TaC2 (P6/mmm) was studied in HSE06, where its calculated band gap equals 0.00 eV.

Ag2CuAl (P4/mmm) was studied in SCAN+rVV10, where its formation energy equals -0.08 eV per atom.

Within HISS, ZrIrCo4 (F-43m) is found to have a calculated band gap of 0.00 eV.

Within r2SCAN, InAlS2 (Cm) is found to have an electron effective mass of 0.26 electron masses.

KMg2BO3F2 (R32) was studied in r²SCAN+D3(BJ) (remark: doubtful: it includes the strain energy of another functional's geometry), where its formation energy equals -3.01 eV per atom.

Within r2SCAN, Ca5CrNi2O8 (P4/mmm) is found to have a magnetic moment of 0.42 μB per atom.

As measured, AlSb (F-43m) has a formation enthalpy of -12.034 kcal/mol, or -0.26092 eV/atom (298 K). Within LDA, wurtzite AlSb (P6_3mc) is found to have a formation energy of -0.15 eV per atom.

Cd3Hg2Zn3S8 (P3m1) was studied in PET-OMat-S (machine-learned potential), where its volume equals 24.1 Å³ per atom.

When YTaO4 (C2/c) is measured, the formation enthalpy is -2067 kJ/mol, or -3.571 eV/atom (powder, 298 K, oxide melt solution calorimetry). M-type YTaO4 was studied in LAK (remark: doubtful: it includes the strain energy of another functional's geometry), where its formation energy equals -3.66 eV per atom.

Within revPBE0, Ga3Al5N7P (P3m1) (remark: doubtful: the run may have ended in a false, metastable or unconverged electronic or spin state) is found to have a calculated smallest direct gap of 0.737 eV.

LiScHfCoCu2Al3 (Pm) was studied in LDA, where its density of states within about 0.2 eV of the Fermi level equals 0.629 states/eV per atom.

La3TiAl2O9 (P-3m1) (at 6 GPa) was studied in PBEsol+DMFT, where its calculated band gap equals 0.00 eV.

Within PBEsol+D3(BJ), H4SnNCl3 (R3) (remark: doubtful: it relaxed to a cell whose proportions differ from the given one's by over 8%) is found to have a volume of 17.5 Å³ per atom.

Within r2SCAN, Y4InGaN2 (P-6m2) is found to have a formation energy of -1.20 eV per atom.

Within r2SCAN, WNb2 (P-1) (on the lattice of WMo2) is found to have a mean distance to the nearest neighbour of 2.702 Å and a mean distance from the Nb site to its 8 nearest neighbours of 2.741 Å.

Within HSE06, Mg2Ni2Al (Immm) is found to have a density of states within about 0.2 eV of the Fermi level of 0.326 states/eV per atom.

alpha-SeO2 (-2.4% uniaxial strain along [100]) was studied in r²SCAN+D3(BJ), where its median energy of the optical transitions equals 7.225 eV, its energy relative to the unstrained cell equals 0.816 meV/atom and its uniaxial stress, positive in tension equals -0.584 GPa.

AlGa3Sb2As2 (R3m) was studied in r2SCAN, where its density equals 5.056 g/cm³, its mean distance to the nearest neighbour equals 2.511 Å, its lattice constant a equals 4.179 Å, its lattice constant c equals 41.02 Å and its mean distance from the Sb site to its 4 nearest neighbours equals 2.614 Å.

Ag3In4 (C2/m) was studied in SevenNet-0 (machine-learned potential), where its bulk modulus equals 49 GPa.

Within r2SCAN, MgGa2GeN4 (Pmm2) is found to have a volume of 11.7 Å³ per atom.

LuNdO2 (R-3m) was studied in PBEsol, where its magnetic moment equals 0.96 μB per atom.

When unstrained ZrO2 (phase not stated) is measured, the band gap is 5.8 eV. Within evGW0@PBEsol, orthorhombic-I ZrO2 (Pbca) (+1.6% biaxial strain in the (001) plane, other dimensions held) is found to have a calculated band gap of 5.36 eV.

BaPdF5 (Immm) (-0.5% biaxial strain in the (001) plane) was studied in PBEsol+DMFT, where its calculated band gap equals 0.66 eV.

Within r2SCAN, Au2SnSb2 (R-3m) (-1.5% biaxial strain in the (0001) plane) (remark: doubtful) is found to have an energy relative to the unstrained cell of 2.241 meV/atom.

Within rev-vdW-DF2, Zr3TiSe2Te6 (P2/m) (remark: doubtful: the average over energy may be far from the value at the Fermi level itself, and can even change the other way) is found to have a density of states within about 0.4 eV of the Fermi level of 0.378 states/eV per atom.

Within r2SCAN, CuNi (Pmma) is found to have a bulk modulus of 194 GPa.

Mg2In2Se3Te2 (P-3m1) (on the lattice of Mg2In2S3Te2) was studied in HSE06+D3(BJ), where its calculated band gap equals 1.71 eV.

Within evGW@r²SCAN, Mg2CdZnO4 (P3m1) (+2.4% biaxial strain in the (0001) plane, other dimensions held) is found to have a calculated smallest direct gap of 2.888 eV.

In the lab, unstrained CaS2C2O6F6 (R-3) shows a = 5.605 Å (synchrotron X-ray powder diffraction). Within r²SCAN+D3(BJ), CaS2C2O6F6 (R-3) (-1.2% biaxial strain in the (0001) plane) (remark: doubtful: the pseudopotential, basis or grid may have caused an error) is found to have a lattice constant a of 5.177 Å, a lattice constant c of 31.39 Å and a density of 2.313 g/cm³.

Within r2SCAN, Ba5SrLa2In8 (I4/mmm) is found to have a formation energy of -0.56 eV per atom.

CaScAuSe3 (P21/m) was studied in MS1 (remark: doubtful: it includes the strain energy of another functional's geometry), where its formation energy equals -1.43 eV per atom.

Within r²SCAN0, CuGa3As2Se2 (P-4m2) is found to have a volume of 22.1 Å³ per atom.